crystal	symmetry	system	method	remark	result	expt.
TiAlBr6	R-3	-	PBEsol	-	volume 25.1 Å³/atom	-
CoAuAgSn2 intermetallic	P3m1	spins ferromagnetic	r2SCAN	doubtful: it includes the strain energy of another functional's geometry	energy of formation 0.16 eV/atom	-
SrHgGeSe4	Ama2	-	LDA	-	theoretical band gap 1.13 eV	band gap = 2.42 eV (powder)
Zn3BeSSe3	Cm	-	r2SCAN	-	mean distance from the Be site to its 4 nearest neighbours 2.256 Å	-
Sc6AsN5	P31m	-	PBEsol	-	shear modulus (Hill average) 34.56 GPa; Young's modulus (Hill average) 94.44 GPa; elastic constant C11 184.9 GPa; elastic constant C12 121.9 GPa; elastic constant C13 107.4 GPa	-
GaHg2AgSe2S2	P1	-	rVV10	-	theoretical band gap 0.00 eV	-
ZrTaNb6 intermetallic	Amm2	-	HSEsol	-	volume 18.0 Å³/atom	-
HfSSe	P6_3mc	-	r²SCAN+rVV10	-	volume 24.0 Å³/atom	-
Ag2AlGaO4 (silver aluminum gallium oxide)	R-3m	-	HSE12s	-	elastic constant C33 497.2 GPa; elastic constant C44 15.02 GPa; Poisson's ratio (Hill average) 0.351	-
ordered TaW0.8Mo0.2	P4/mmm	-1.5% uniaxial strain along [110]	PBEsol	-	density of states within about 0.2 eV of the Fermi level 0.652 states/eV per atom; energy relative to the unstrained cell 2.600 meV/atom; uniaxial stress, positive in tension -3.684 GPa	-
LiSr2AgP2 (lithium strontium silver phosphide)	P-6m2	on the lattice of LiBa2AgP2	LC-ωPBE	-	theoretical band gap 5.31 eV	-
MgPb3Sn2Se6 (magnesium lead tin selenide)	P3m1	-1% uniaxial strain along [11-20]	HSE06	-	theoretical smallest direct gap 0.382 eV	-
Ni5B2 (nickel boride)	Cmmm	no spin	HISS	-	theoretical band gap 0.00 eV	-
barium carbide	C2/m	-	r2SCAN	-	hole mass (harmonic mean over directions) 3.955 m_e	-
Zr2Sn	Pnma	-	LDA	-	volume 21.3 Å³/atom	-
HgCu2SiSeTe3	Cm	+1% biaxial strain in the (100) plane	r2SCAN	-	lattice constant a 8.553 Å; lattice constant b 8.672 Å; lattice constant c 7.234 Å; density 6.291 g/cm³; mean distance to the nearest neighbour 2.506 Å; shortest distance from Hg to its first shell of neighbours 2.818 Å	-
Rb2HgSnSe4	I-42m	-	r2SCAN	-	energy of formation -0.87 eV/atom	-
AgHg2GaS4 (silver mercury gallium sulfide)	I-42m	-	r2SCAN	without LO-TO splitting	top optical phonon 332 cm-1	-
SnGe4Se3Te2	I4mm	-	LAK	doubtful: it includes the strain energy of another functional's geometry	energy of formation -0.02 eV/atom	-
famatinite Cu3SbS4	I-42m	+1% uniaxial strain along [001]	r2SCAN	-	mean transverse strain -0.376 %	-
Al3InN3As	Cm	on the lattice of InAl3N3P	MS-PBEl	-	density of states within about 0.2 eV of the Fermi level 0.132 states/eV per atom	-
C40 tantalum disilicide	P6_422	-	r2SCAN	-	density of states within about 0.2 eV of the Fermi level 0.328 states/eV per atom	-
PbBeZn2Te4 (lead beryllium zinc telluride)	P3m1	-	r2SCAN	-	volume 30.6 Å³/atom	-
V8CrMo3	C2/m	+1% biaxial strain in the (100) plane	SCAN+rVV10	-	density of states within about 0.4 eV of the Fermi level 1.157 states/eV per atom	-